rutile (TiO$_{2}$), palladium substituting for titanium ($\mathrm{Pd_{Ti}}$), x_Pd = 25% / r²SCAN0 / computed maximum gap around the Fermi energy: 2.816 eV / computed gap between the highest occupied and lowest unoccupied levels: 2.816 eV; vs experiment: undoped TiO2 (rutile, P42/mnm): band gap 3.0 eV (bulk)
α-GeTe (R3m), neutral O interstitial, 32-atom cell / HSE06@PBE / computed maximum gap around the Fermi energy: 0.743 eV / computed gap between the highest occupied and lowest unoccupied levels: 0.743 eV; vs experiment: undoped GeTe (R3m): optical gap 0.5 eV
InGa$_{2}$AlO$_{6}$ (Cm), cobalt substituting for gallium ($\mathrm{Co_{Ga}}$) (site 1 of 2), 1 out of 6 / HSE03 (remark: doubtful) / computed maximum gap around the Fermi energy: 2.893 eV
KReO$_{4}$ (C2/c), neutral oxygen vacancy defect ($\mathrm{Vac_{O}}$), 24 atoms/cell / PBE0@PBE (remark: doubtful) / computed maximum gap around the Fermi energy: 4.075 eV
W$_{3}$MoSe$_{4}$Te$_{4}$ (Cm) / DFT (LDA) / computed maximum gap around the Fermi energy: 0.632 eV / computed gap between the highest occupied and lowest unoccupied levels: 0.632 eV
Y$_{3}$ScO$_{6}$ (R3), hafnium substituting for yttrium ($\mathrm{Hf_{Y}}$) (site 3 of 3), 1 out of 9 / DFT-HSE06 / computed maximum gap around the Fermi energy: 5.454 eV / computed gap between the highest occupied and lowest unoccupied levels: 0.311 eV / net magnetic moment of the simulation cell (spin only): 1 μ_B / maximum site-projected spin moment: 0.224 μ_B
InGaAl2O6 (R3), Sc substituting for Ga, 1 in 4 / DFT-PBE / computed maximum gap around the Fermi energy: 3.120 eV / computed gap between the highest occupied and lowest unoccupied levels: 3.120 eV
MoWS$_{2}$Se$_{2}$ (P3m1), tellurium substituting for selenium ($\mathrm{Te_{Se}}$) (next to 3 Mo), 1 out of 8 / HSE06@PBE / computed maximum gap around the Fermi energy: 1.021 eV / computed gap between the highest occupied and lowest unoccupied levels: 1.021 eV; vs experiment: MoWS2Se2 (alloy, P63/mmc): optical gap 1.74 eV (nanostructure, UV-Vis absorbance)
ZnSnO$_{3}$ (R32), magnesium substituting for zinc ($\mathrm{Mg_{Zn}}$), 1 out of 8 / DFT-PBEsol / computed maximum gap around the Fermi energy: 1.220 eV / computed gap between the highest occupied and lowest unoccupied levels: 1.220 eV; vs experiment: undoped ZnSnO3 (R-3): optical gap 3.7 eV (at an unstated temperature, by optical absorption)
cinnabar HgTe, selenium substituting for tellurium ($\mathrm{Se_{Te}}$), 1 out of 12 / r²SCANh / computed maximum gap around the Fermi energy: 1.476 eV / computed gap between the highest occupied and lowest unoccupied levels: 1.476 eV; vs experiment: undoped HgTe (F-43m): band gap 0 eV (a semimetal, at an unstated temperature)
6H-ZnS, arsenic substituting for sulfur ($\mathrm{As_{S}}$) (site 2 of 3), 1 out of 18 / DFT-PBE / computed maximum gap around the Fermi energy: 1.571 eV / computed gap between the highest occupied and lowest unoccupied levels: 0.000 eV; vs experiment: undoped ZnS (6H, P63mc): band gap 3.84 eV
ordered WSe$_{1.25}$Te$_{0.75}$ (P3m1), niobium substituting for tungsten ($\mathrm{Nb_{W}}$) (site 2 of 4), 1 out of 12 / PBE+D3(BJ) (remark: doubtful: the moment doesn't fit the electron count, so bands are partly filled on this k-mesh) / computed maximum gap around the Fermi energy: 0.453 eV / computed gap between the highest occupied and lowest unoccupied levels: 0.000 eV
WMoSeTe3 (P3m1), neutral Te vacancy (site 3 of 3), 24-atom cell / PBE0@PBE (remark: doubtful) / computed maximum gap around the Fermi energy: 1.231 eV
As$_{2}$Se$_{3}$, two-dimensional crystal / DFT-PBE / computed maximum gap around the Fermi energy: 0.759 eV / computed gap between the highest occupied and lowest unoccupied levels: 0.759 eV
Sn4S7Se (P1), neutral S vacancy (site 3 of 7), 24-atom cell / r²SCAN+D3(BJ) / computed maximum gap around the Fermi energy: 0.745 eV / computed gap between the highest occupied and lowest unoccupied levels: 0.745 eV
TiPBr (P3m1), Si substituting for P, 1 in 9 / DFT-HSE06 (remark: doubtful: the k-mesh, or the interpolation on it, may be too coarse) / computed maximum gap around the Fermi energy: 0.823 eV / computed gap between the highest occupied and lowest unoccupied levels: 0.204 eV